| Formula | Space group | Case | Theory | Mean atomic volume [Å³ per atom] | measured |
|---|---|---|---|---|---|
| zinc blende silicon carbide | - | +3.6% [110] uniaxial strain | PBEsol | 10.7 | unstrained SiC (F-43m): volume 10.35 Å³/atom (diffraction) |
| W$_4$S$_5$Se$_3$ | Pm, monoclinic | biaxially strained by +1% in the (001) plane | PET-OMAD-S+D3(BJ) (machine-learned potential) | 17.7 | - |
| BaCaTi$_2$O$_6$ | P4mm, tetragonal | biaxially strained by +1.5% in the (001) plane | PBE | 12.8 | - |
| indium (In) | I4$_1$/amd, tetragonal | - | r²SCAN+rVV10 | 26.8 | In (I4/mmm): volume 25.49 Å³/atom (diffraction) |
| AlBNAs | P3m1, trigonal | - | r²SCAN+rVV10 | 14.6 | - |
| ZnC$_2$Se$_2$ | Pc, monoclinic | 8 GPa | PET-MAD-S 1.6 (machine-learned potential) | 14.1 | - |
| InGa2N3 | P3m1 | - | PBEsol | 12.7 | - |
| Si$_4$Ge$_3$Sn | Cm, monoclinic | - | GFN1-xTB (tight binding) | 23.8 | - |
| wurtzite magnesium telluride | - | 1.5 GPa | PBE+SOC | 33.1 | MgTe (P63mc) at ambient pressure: volume 32.42 Å³/atom (diffraction) |
| NbRu$_2$Ti | Fm$\bar{3}$m, cubic | - | PBE | 15.3 | - |
| In2GaAlN4 | Cm | -1% uniaxial strain along [100] | PBE | 13.4 | - |
| Rb2VCrF8 | P2/c | - | PBE+U | 16.1 | - |
| LaCo2Ge2 | I4/mmm | - | PBEsol | 16.5 | - |
| W3NbSi8 | P2/m | - | r2SCAN | 13.7 | - |
| rutile (titanium dioxide) | - | - | revTPSS | 10.6 | volume 10.39 Å³/atom (300 K, diffraction) |
| indium arsenide (InAs) | P4/mmm, tetragonal | - | PBEsol | 23.1 | InAs (F-43m): volume 27.79 Å³/atom (diffraction) |
| Hg2SeTe | P3m1 | - | vdW-DF-C09 | 31.1 | - |
| spinel Sn3N4 | Fd-3m | - | LDA | 12.8 | - |
| Cu2AuAl | Fm-3m | at 2.5 GPa | PET-OMat-S (machine-learned potential) | 13.8 | - |
| Cu$_2$AgSn | Fm$\bar{3}$m, cubic | - | WC | 15.4 | - |
| Ba$_4$HfZr$_3$O$_{12}$ | Im$\bar{3}$m, cubic | biaxially strained by +1% in the (001) plane | LDA | 14.5 | - |
| TiTaCoAl$_5$ | P4/mmm, tetragonal | - | RPBE | 15.5 | - |
| ZnCo$_2$S$_4$ | Fd$\bar{3}$m, cubic | biaxially strained by -1.2% in the (110) plane | PET-OMAD-S (machine-learned potential) | 15.0 | - |
| CrFeCo$_2$N$_4$ | Cm, monoclinic | biaxially strained by -1% in the (001) plane | PBEsol | 9.3 | - |